Calculated properties

Compound; Space group; Case; Theory; Remark; Result; measured
platinum nickel silicide (PtNi2Si3); R3m; -; r2SCAN; -; volume 13.6 Å³ per atom; -
Zr-V-Ni compound Zr2VNi3; R-3m; -; r2SCAN; -; density of states within about 0.4 eV of the Fermi level 1.159 states/eV per atom; -
B5P3AsSb; R3m; S-on-P substitution (site 3 of 3), on 1 of 12 sublattice sites; HSE06; doubtful: it includes the strain energy of another functional's geometry; substitution energy 2.01 eV; -
wurtzite MnTe; P6_3mc; -; PBEsol; not the ground state; "mean Fermi velocity 1.326 10⁵ m/s; spin polarisation near the Fermi level -72.48 %; largest spin moment on one atom 4.318 μB"; MnTe (P63/mmc): ordered moment 4.35 μB (single crystal, for Mn, single-crystal neutron diffraction at 90 K)
Cr-Ni compound CrNi2; I4/mmm; neutral vacancy on the Cr sublattice, 27-atom host supercell; HSE06; -; density of states within about 0.4 eV of the Fermi level 0.703 states/eV per atom; -
Hf4ZrC2N3; I4mm; neutral vacancy on the Zr sublattice, 50 atoms per supercell, pure elements as reference; PBEsol; -; formation energy 6.86 eV; -
VCrB2; Amm2; W substituting for V, 1 in 7; optB86b-vdW; doubtful: it includes the strain energy of another functional's geometry; substitution energy 1.08 eV; -
Au3Ag2; I4/mmm; -; PET-OMat-S (machine-learned potential); without LO-TO splitting; highest zone-center phonon frequency 145 cm⁻¹; -
NaCl-type PuBi; -; -; HISS; not the ground state; "density of states within about 0.2 eV of the Fermi level 1.149 states/eV per atom; spin polarisation near the Fermi level 77.54 %; largest spin moment on one atom 5.189 μB"; ordered moment 0.5 μB (for Pu)
Mn-Co-Ni compound Mn4Co3Ni; I4/mmm; (100) surface plane, 4.0 Å thick film; HSE12; doubtful; spin polarisation near the Fermi level 32.90 %; -
Sc-Pd-Cu compound Sc2PdCu2; P4/mbm; (101) surface plane, 12.3 Å thick film; HSEsol; -; theoretical band gap 0.00 eV; -
cobalt nickel sulfide (CoNi5S8); I-4m2; neutral interstitial S, 28 atoms per supercell, pure elements as reference; r2SCAN+rVV10; -; formation energy 3.15 eV; -
palladium nickel aluminum phosphide (PdNi4AlP); P4/mmm; Cu-on-Pd substitution, on 1 of 4 sublattice sites; PBEsol; -; density of states within about 0.4 eV of the Fermi level 0.334 states/eV per atom; -
VIr2Al8; Immm; (001) surface, 5.5 Å film; HSE06; -; density of states within about 0.2 eV of the Fermi level 0.439 states/eV per atom; -
Gd2SCl4; C2/c; (001) surface plane, 3.4 Å thick film; HISS; -; ionization potential 6.74 eV; -
Hg2SnGeAs4; I-4; neutral antisite Hg on the As sublattice, 32 atoms per supercell, pure elements as reference; PET-OMAD-S (machine-learned potential); -; formation energy 0.79 eV; -
Y6SbTe3S2; C2/m; -; PBEsol; -; lowest optical phonon at the zone centre (negative if imaginary) 62.52 cm⁻¹; -
Ba-Au-Ga compound BaAuGa2; Cmcm; (001) surface plane, 10.8 Å thick film; HSE06; -; theoretical band gap 0.00 eV; -
TaMoWAl; I4/mmm; -; r2SCAN; -; "density 12.49 g/cm³; mean distance to the nearest neighbour 2.746 Å; lattice constant a 4.653 Å; lattice constant c 11.98 Å; mean distance from Ta to its 14 nearest neighbours 2.944 Å; mean distance from Mo to its 14 nearest neighbours 2.956 Å"; -
GaB2P3; Imm2; (100) surface plane, 6.7 Å thick film; r2SCAN+SOC; -; ionization potential 5.64 eV; -
LaNi2GeN; Cmcm; -; PBEsol; -; lowest optical phonon at the zone centre (negative if imaginary) 101.2 cm⁻¹; -
magnesium zinc oxide (Mg2ZnO3); Cmc2_1; (110) surface plane, 9.8 Å thick film; r2SCAN; -; surface energy 1.37 J/m²; -
Zr5Ir3; P63/mcm; Au substituting for Ir, 8.33% Au; HISS; -; density of states within about 0.4 eV of the Fermi level 0.649 states/eV per atom; -
La-Pd-In-Al compound La2Pd4InAl; P-3m1; (10-10) surface plane, 11.7 Å thick film; MS1; doubtful; density of states within about 0.2 eV of the Fermi level 0.563 states/eV per atom; -
beryllium oxide (BeO); P6_3/m; neutral interstitial Be, 36-atom host supercell; HSE06; -; "theoretical widest gap near the Fermi level 4.835 eV; theoretical gap between filled and empty levels 4.835 eV"; undoped BeO (P63mc): band gap 10.6 eV
CrRu5; Amm2; -; LAK; -; density of states within about 0.4 eV of the Fermi level 0.915 states/eV per atom; -
Mg-Y-Au-Ag compound MgYAuAg; F-43m; -; HSE12+SOC; -; theoretical band gap 0.00 eV; -
lithium niobite (LiNbO2); -; Ru-on-Nb substitution, on 1 of 8 sublattice sites; AM05; doubtful: it includes the strain energy of another functional's geometry; substitution energy 5.22 eV; -
Cu2CdGeSeS3; Cm; -; PBEsol; doubtful: the gap is so narrow that the bands may be inverted; hole mass (harmonic mean over directions) 0.575 m_e; -
gallium vanadium oxide (Ga3VO7); R3m; Cd-on-Ga substitution, on 1 of 9 sublattice sites; PBEsol; -; substitution energy 3.89 eV; -
Hf5Fe4Pd; P4/mmm; (101) surface, 12.1 Å film; r2SCAN; -; theoretical band gap 0.00 eV; -
Pt-Au compound PtAu2; P-3m1; (11-20) surface plane, 4.3 Å thick film; PBEsol; -; surface energy 1.68 J/m²; -